Calculations on ZrSnSe<sub>4</sub> (P-3m1) with rev-vdW-DF2 yield a computed smallest direct gap of 0.931 eV.
With revPBE, we obtain for wurtzite Si<sub>0.5</sub>Ge<sub>0.5</sub> (under biaxial strain of +3% in the (0001) plane) (remark: without LO-TO splitting) a top optical phonon of 370 cm-1. Experiment gives Si0.5Ge0.5 (diamond-type random alloy, Fd-3m) a highest zone-centre phonon of 490 cm⁻¹ (film, 300 K, Raman scattering).
Calculations on ReMnAl<sub>2</sub>Pb<sub>2</sub> (P-4m2) with rSCAN yield a net moment of 0.49 μB/atom.
Calculations on As<sub>2</sub>Te<sub>2</sub>Se (R3m) with SevenNet-l3i5+D3(BJ) (machine-learned potential) (remark: without LO-TO splitting) yield a top optical phonon of 213 cm-1.
With GFN1-xTB (tight binding), we obtain for platinum (Fm-3m) a volume of 17.3 Å³/atom. Measurements on it find a volume of 15.08 Å³/atom (diffraction).
With LDA, we obtain for wurtzite-derived magnesium germanium nitride (uniaxial strain ∥ [001]: +1.5%) a computed band gap of 2.87 eV. Measurements on MgGeN2 (Pna21) find a band gap of 4.28 eV (film, optical transmittance).
With PBE, we obtain for cesium manganese iodide (P6<sub>3</sub>/mmc) a hole mass (harmonic mean over directions) of 2.684 m_e and a largest spin moment on one atom of 4.325 μB. When CsMnI3 (P63/mmc) is measured, the ordered moment is 3.7 μB (powder, for Mn, neutron diffraction).
Calculations on WSSe (Pm) (under biaxial strain of -2.4% in the (001) plane) with PBE+D3(BJ) (remark: doubtful) yield a mean electronic relative permittivity of 12.43 and a long-wavelength refractive index (mean over directions) of 3.525.
With LDA, we obtain for marcasite FeS2 (Pnnm) (+0.8% uniaxial strain along [001]) a volume of 12.9 Å³/atom. Experimentally, unstrained FeS2 (Pnnm) has a volume of 13.61 Å³/atom (diffraction).
Calculations on Pb<sub>2</sub>HgH<sub>6</sub> (I4/mmm) with PBEsol yield a lattice constant a of 4.208 Å, a density of 9.541 g/cm³ and a mean distance to the nearest neighbour of 2.095 Å.
Calculations on ordered Zr<sub>0.5</sub>Ti<sub>0.5</sub>TaSi<sub>2</sub> (Pmmm) with PBEsol yield a longest distance from Ta to its first shell of neighbours of 3.025 Å.
With PBE, we obtain for PbBi<sub>2</sub>HfO<sub>6</sub> (R32) (under an applied pressure of 6 GPa) a mean electron mass of 2.39 m_e.
Calculations on SrZrFe4 (F-43m) (spins ferromagnetic) with RPBE yield a net moment of 1.22 μB/atom.
With PBE, we obtain for NaVS<sub>2</sub> (R3m) an energy of formation of -1.02 eV/atom.
Calculations on BeMg3Hg3Se7 (R3m) with PBEsol+D3(BJ) yield a volume of 25.6 Å³/atom.
With PET-OMat-S (machine-learned potential), we obtain for CoPtSi<sub>2</sub> (Pmc2<sub>1</sub>) ([100]–[010] shear strain: +1.12%) an energy relative to the unstrained cell of 0.592 meV/atom and a shear stress of 1.279 GPa.
With PBEsol, we obtain for Li<sub>2</sub>PdO<sub>2</sub> (Immm) (with the lattice vectors of Li<sub>2</sub>CuO<sub>2</sub>) (remark: without LO-TO splitting) a top optical phonon of 678 cm-1.
With r2SCAN, we obtain for ThIrAl (P-62m) (with the lattice vectors of ThIrGa) a density of states within about 0.2 eV of the Fermi level of 0.570 states/eV per atom.
Calculations on RuIr<sub>2</sub>Ni (P3m1) with MACE-MPA-0 (machine-learned potential) yield an elastic constant C44 of 119.0 GPa, a Poisson's ratio (Hill average) of 0.297, a longitudinal speed of sound in a polycrystal of 5.512 km/s, a transverse speed of sound in a polycrystal of 2.959 km/s and an elastic Debye temperature of 412.6 K.
Calculations on K<sub>2</sub>ClF (P4/mmm) with PBE (remark: doubtful) yield a hole mass (harmonic mean over directions) of 4.517 m_e.
Calculations on Mg2Cd3SeTe4 (R3m) with PET-OMAD-S+D3(BJ) (machine-learned potential) yield a shear modulus (Hill average) of 11.34 GPa, a Young's modulus (Hill average) of 31.30 GPa, a Poisson's ratio (Hill average) of 0.380, a longitudinal speed of sound in a polycrystal of 3.370 km/s, a transverse speed of sound in a polycrystal of 1.481 km/s and an elastic Debye temperature of 157.9 K.
With PBEsol, we obtain for famatinite Ga<sub>0.75</sub>Al<sub>0.25</sub>As (uniaxial strain ∥ [100]: +3%) (remark: without LO-TO splitting) a top optical phonon of 347 cm-1.
Calculations on zirconium disulfide (P2<sub>1</sub>/c) (under biaxial strain of +1.6% in the (010) plane) with PBEsol yield a mean electron mass of 0.55 m_e.
With r2SCAN, we obtain for titanium disulfide (P-3m1) a density of states within about 0.2 eV of the Fermi level of 0.110 states/eV per atom.
Calculations on half-Heusler TaFeSb with PBE yield a mean electron mass of 0.35 m_e.
Calculations on ordered PbS<sub>0.5</sub>Se<sub>0.5</sub> (R-3m) with LDA yield a shear modulus (Hill average) of 35.51 GPa, a Young's modulus (Hill average) of 89.45 GPa, an elastic constant C11 of 107.2 GPa, an elastic constant C12 of 31.29 GPa, an elastic constant C13 of 47.74 GPa and an elastic constant C33 of 89.84 GPa.
Calculations on IrPt2 (Immm) with WC yield a mean Fermi velocity of 3.532 10⁵ m/s.
Calculations on SrAl2HfO6 (Imm2) with r2SCAN (remark: doubtful) yield a hole mass (harmonic mean over directions) of 1.262 m_e.
Calculations on In<sub>3</sub>Ge (Fm-3m) with RPBE (remark: doubtful) yield a density of states within about 0.2 eV of the Fermi level of 0.399 states/eV per atom.
With rev-vdW-DF2, we obtain for Sn<sub>5</sub>Cu<sub>3</sub>O<sub>8</sub> (P4mm) a volume of 16.5 Å³/atom.
Calculations on tsumoite (bismuth monotelluride) with GFN1-xTB (tight binding) yield a volume of 30.9 Å³/atom. Experiment gives it a volume of 33.94 Å³/atom (diffraction).
Calculations on Ti3GeO4 (Imm2) with PBEsol yield an energy of formation of -2.21 eV/atom.